formula  space group  system  method  computed electronic band gap [eV]  experiment
AgCu2  P-3m1, No. 164  (11-20) face, 5.4 Å film  DFT-PBEsol  0.00  -
SiGe  R-3m  (0001) surface, 12.8 Å film, hydrogen-capped  DFT-PBEsol  0.91  Si0.5Ge0.5 (alloy, amorphous): optical gap 1.45 eV (film, hydrogenated a-Si,Ge:H, about 50 at.% Ge, glow discharge, Tauc plot)
Ti2NbN3  Immm, No. 71  -  RPBE  0.00  -
CuRu3  Pm-3m, No. 221  (111) face, 8.6 Å film  DFT-r2SCAN  0.00  -
SnGeSi2O8  C2, No. 5  -  DFT-PBEsol  3.38  -
NbAs2  C2/m, No. 12  (100) face, 8.1 Å film  AM05  0.00  bulk NbAs2 (C2/m): band gap 0 eV (a metal, no gap)
Ge2BiSbTe4Se  Cm, No. 8  -  AM05  0.00  -
Y2InN3  Pmmm, No. 47  -  DFT-HSE06  1.60  -
CdTe  -  (110) face, 7.0 Å film  GLLB-SC  2.54  bulk CdTe (cubic, F-43m): band gap 1.45 eV
Ru2GeSi  P21, No. 4  (100) face, 14.3 Å film  AM05  0.00  bulk RuSi0.5Ge0.5 (alloy, P213): band gap 0.2 eV (electrical transport)
TaW2ZrS8  Pmm2, No. 25  -  r²SCAN+D3(BJ)  0.00  -
ZrNiSi2  Pmn21  (100) surface, 5.8 Å film  DFT-PBEsol  0.00  -
CoCu  P63/mmc  (10-10) surface, 6.5 Å film  DFT-PBEsol  0.00  -
Ca4Ti2SiGeO12  I4/mmm  -  PW91  1.92  -
LiZnPS4  I-4  (100) surface, 5.7 Å film  DFT-PBE  2.74  bulk LiZnPS4 (I-4): optical gap 3.38 eV (at an unstated temperature)
WC-type NbN  P-6m2  (11-20) surface, 14.8 Å film  PW91  0.00  bulk NbN (δ, cubic, Fm-3m): band gap 0 eV (a metal, no gap)